Measurements on InLiO2 (I41/amd) find a band gap of 4.0 eV (tetragonal, powder, UV-vis diffuse reflectance). Within WC, tetragonal InLiO2 is found to have a computed energy gap of 1.85 eV. Within GGA-PBEsol, SnSi3 [P3m1] (-2% biaxial strain in the (0001) plane) is found to have a bulk elastic modulus of 84 GPa. β-W-type InNb3 was studied in r²SCAN, where its DOS within ~0.2 eV of EF equals 1.477 states/eV per atom. In experiments on unstrained GaN (wurtzite, P63mc), the electron mobility is 1250 cm²/(V s) (298 K) and the hole mobility is 30 cm²/(V s) (highest value). Within PBEsol on HSE06 bands + spin-orbit coupling, wurtzite GaN (-2% [0001] uniaxial strain) is found to have a directionally averaged electron mobility at 300 K of 1432 cm2/V·s, an electron mobility parallel to the applied stress at 300 K of 1159 cm2/V·s, an average electron mobility perpendicular to the stress at 300 K of 1568 cm2/V·s, a directionally averaged hole mobility at 300 K of 131.5 cm2/V·s, a μp (∥ stress, 300 K) of 254.7 cm2/V·s and a mean transverse hole mobility μh (⊥ loading axis, T = 300 K) of 69.84 cm2/V·s.